Computed values

When Hf3Be [P63/mmc, No. 194] is calculated with PET-OMAD-S (machine-learned potential), the Debye characteristic temperature from elastic data is 217.3 K.
We ran PBE on hcp Hf [P63/mmc, No. 194] and found that its Debye characteristic temperature from elastic data is 243.0 K. Experimentally, Hf (P63/mmc) has a Debye temperature of 252 K (hex).
We ran PBEsol on KYS2 [R-3m, No. 166] and found that its Debye characteristic temperature from elastic data is 346.3 K.
When LiBePS4 [I-4, No. 82] is calculated with PBEsol, the Debye characteristic temperature from elastic data is 374.3 K.
When alpha-GeTe is calculated with PBEsol, the Debye characteristic temperature from elastic data is 252.8 K. Measurements on it find a Debye temperature of 205 K (trigonal, distorted NaCl, calorimetric, three-dimensional Debye fit, 50 K to room temperature).
When IrCu [P-6m2, No. 187] is calculated with PBE, the Debye characteristic temperature from elastic data is 325.8 K.
We ran PBEsol on Li2HI [P4/mmm] and found that its Debye characteristic temperature from elastic data is 283.0 K.
We ran PBEsol on AlB2-type MgB2 [P6/mmm, No. 191] and found that its Debye characteristic temperature from elastic data is 1058 K. When MgB2 (P6/mmm) is measured, the Debye temperature is 900 K (calorimetric, specific heat).
We ran PBEsol on WMoC [P3m1, No. 156] and found that its Debye characteristic temperature from elastic data is 508.8 K.
When kotulskite (PdTe) [P63/mmc, No. 194] is calculated with PBEsol, the Debye characteristic temperature from elastic data is 195.9 K. In the lab, PdTe (P63/mmc) shows a Debye temperature of 213 K (NiAs-type hexagonal, single crystal, calorimetric, low-temperature specific heat).
We ran PBEsol on Ir3Ni [P-6m2, No. 187] and found that its Debye characteristic temperature from elastic data is 368.1 K.
We ran PBEsol on AgLi [I41/amd] and found that its Debye characteristic temperature from elastic data is 244.9 K.
We ran PBEsol on rock-salt CdS [Fm-3m] and found that its Debye characteristic temperature from elastic data is 306.5 K. Experiment gives CdS (P63mc) a Debye temperature of 216 K (calorimetric, low-temperature limit, T = 0; Mn impurity present).
When TaIrCo2 [P4/mmm, No. 123] is calculated with PBEsol, the Debye characteristic temperature from elastic data is 454.4 K.
We ran PBEsol on Ge3Si5 [P-4m2, No. 115] and found that its Debye characteristic temperature from elastic data is 485.3 K.
We ran PBEsol on AlB2-type ScB2 [P6/mmm] (at 20 GPa) and found that its Debye characteristic temperature from elastic data is 1217 K. As measured, ScB2 (P6/mmm) at ambient pressure has a Debye temperature of 790 K (calorimetric).
We ran PBEsol on HgS [Cmc21, No. 36] and found that its Debye characteristic temperature from elastic data is 164.7 K. As measured, HgS (phase not stated) has a Debye temperature of 152 K (calorimetric, extrapolated to 0 K).
We ran PBEsol on CdZnSe2 [P-4m2, No. 115] and found that its Debye characteristic temperature from elastic data is 220.2 K.
We ran PBEsol on In2GaP2As [I-4m2, No. 119] and found that its Debye characteristic temperature from elastic data is 300.9 K.
When HfNbC2 [P4/mmm, No. 123] is calculated with PBEsol, the Debye characteristic temperature from elastic data is 643.3 K.
We ran r2SCAN on PtCuAl [P3m1, No. 156] and found that its Debye characteristic temperature from elastic data is 311.2 K.
We ran PBEsol on TaNbC2 [P-3m1, No. 164] and found that its Debye characteristic temperature from elastic data is 581.4 K.
We ran PBEsol on CsCl-type ScCd and found that its Debye characteristic temperature from elastic data is 290.6 K.
When AlBNAs [R3m, No. 160] ((0001) biaxial strain, ε = -1%) is calculated with PBEsol, the Debye characteristic temperature from elastic data is 704.6 K.